Calculated properties

- LiCu2Si (Fm-3m): r2SCAN shear modulus 64 GPa, Young's modulus 162 GPa
- Sc4GeTe4 (C2/m): r2SCAN shear modulus 34 GPa, Young's modulus 83 GPa
- orthorhombic Sc$_{7}$As$_{2}$Te$_{2}$ (No. 44): r2SCAN+rVV10 shear modulus 48 GPa, Young's modulus 119 GPa
- Sc3PbB (Pm-3m): r2SCAN+rVV10 shear modulus 74 GPa, Young's modulus 172 GPa
- tetragonal BaCdPF (No. 129): r2SCAN shear modulus 29 GPa, Young's modulus 74 GPa
- CaNiIn4 (Cmcm): PBEsol shear modulus 32 GPa, Young's modulus 83 GPa
- LuZnSn (P63mc): r2SCAN shear modulus 40 GPa, Young's modulus 101 GPa
- In3PTe3 (Pmn21): r2SCAN+rVV10 shear modulus 18 GPa, Young's modulus 46 GPa
- Pb5ZrTi4O15 (Cmm2): r2SCAN shear modulus 46 GPa, Young's modulus 117 GPa
- cubic Sc$_{2}$RhAl (No. 225): r2SCAN shear modulus 43 GPa, Young's modulus 114 GPa
- hexagonal Mn$_{10}$Ge$_{3}$Si$_{3}$ (No. 189): r2SCAN shear modulus 76 GPa, Young's modulus 191 GPa
- orthorhombic Al$_{2}$SiO$_{5}$ (No. 58): r2SCAN+rVV10 shear modulus 98 GPa, Young's modulus 245 GPa [observed: shear modulus = 100.4 GPa (andalusite, single crystal, Voigt average from single-crystal constants, Brillouin scattering); Al2SiO5 (sillimanite, Pnma): Young's modulus = 235.9 GPa]
- tetragonal CuAg$_{8}$ (No. 139): r2SCAN shear modulus 31 GPa, Young's modulus 85 GPa
- rhombohedral Sc$_{2}$VRe$_{3}$ (No. 166): r2SCAN shear modulus 79 GPa, Young's modulus 209 GPa
- triclinic Mg$_{8}$V$_{5}$O$_{16}$ (No. 1): r2SCAN shear modulus 90 GPa, Young's modulus 228 GPa
- rutile-type MnF$_{2}$: r2SCAN+U shear modulus 30 GPa, Young's modulus 80 GPa [observed: shear modulus = 30 GPa (single crystal, Voigt-Reuss-Hill average of measured single-crystal constants)]
- Pd4Se (P-421c): r2SCAN shear modulus 39 GPa, Young's modulus 108 GPa
- trigonal BaRu$_{2}$O$_{6}$ (No. 162): r2SCAN shear modulus 38 GPa, Young's modulus 100 GPa
- pyrite-type CdSe$_{2}$ (No. 205): r2SCAN+rVV10 shear modulus 23 GPa, Young's modulus 60 GPa
- monoclinic Pd$_{2}$AsSe (No. 14): r2SCAN shear modulus 25 GPa, Young's modulus 68 GPa
- triclinic Na$_{2}$Ni$_{7}$O$_{14}$ (No. 2): r2SCAN+U shear modulus 40 GPa, Young's modulus 100 GPa
- tetragonal MgZr$_{2}$Ag (No. 99): r2SCAN shear modulus 37 GPa, Young's modulus 97 GPa
- triclinic Sr$_{4}$ZrN$_{4}$ (No. 2): r2SCAN shear modulus 30 GPa, Young's modulus 80 GPa
- V2WO6 (P42/mnm): r2SCAN shear modulus 103 GPa, Young's modulus 267 GPa